First-principles data

A freestanding sheet of Hf2ZrS6 (#12) (1 layer thick) was studied in PBE0@PBE, where its calculated direct gap Eg,dir equals 2.926 eV.
When bulk GaAs (F-43m) is measured, the band gap is 1.4 eV (300 K). Within WC, the (110) surface plane of zincblende GaAs (16.1 Å thick layer) is found to have a calculated direct gap Eg,dir of 0.876 eV.
Experimentally, bulk CuGaSe2 (chalcopyrite, I-42d) has a band gap of 1.68 eV (300 K). Within HSE06 hybrid DFT, the (110) surface plane of chalcopyrite CuGaSe2 (#122) (9.9 Å thick layer) is found to have a calculated direct gap Eg,dir of 2.065 eV.
Within r2SCAN meta-GGA, the (11-20) surface plane of Cd2ZnSTe2 (#156) (8.6 Å thick layer) is found to have a calculated direct gap Eg,dir of 1.939 eV.
Measurements on CdTe (P63mc) find a band gap of 1.47 eV (film, UV-Vis absorption). Within HSE06@PBE, the (11-20) surface plane of hexagonal CdTe (4.7 Å thick layer) is found to have a calculated direct gap Eg,dir of 2.875 eV.
Experiment gives bulk SnO (P4/nmm) a smallest direct gap of 2.27 eV. A freestanding sheet of α-SnO (#129) (layer count 3) was studied in vdW-DF-cx, where its calculated direct gap Eg,dir equals 1.841 eV.
In experiments on bulk InSbSe3 (Pnma), the band gap is 0.92 eV (optical measurement). Within HSE06@PBE, a freestanding sheet of InSbSe3 (#160) (1 layer thick) is found to have a calculated direct gap Eg,dir of 1.714 eV.
As measured, bulk CdO (rock salt, Fm-3m) has a smallest direct gap of 2.3 eV. Within HSE03, the (11-20) surface plane of wurtzite CdO (#186) (7.3 Å thick layer) is found to have a calculated direct gap Eg,dir of 1.720 eV.
Within HSE06@PBE, a sheet of Janus SnSSe (P3m1) (3 layers) is found to have a calculated direct gap Eg,dir of 1.694 eV.
Measurements on bulk TeO2 (alpha-TeO2 (paratellurite), P41212) find a smallest direct gap of 3.79 eV (powder, diffuse reflectance spectroscopy). Within HSE06@PBE, the (010) surface plane of γ-TeO2 (5.1 Å thick layer) is found to have a calculated direct gap Eg,dir of 4.548 eV.
A sheet of ZrSSe (R3m) (1 layer) was studied in r²SCAN+rVV10, where its calculated direct gap Eg,dir equals 1.445 eV.
ZrPtSi (#216) was studied in HSE06@PBE, where its calculated direct gap Eg,dir equals 2.392 eV.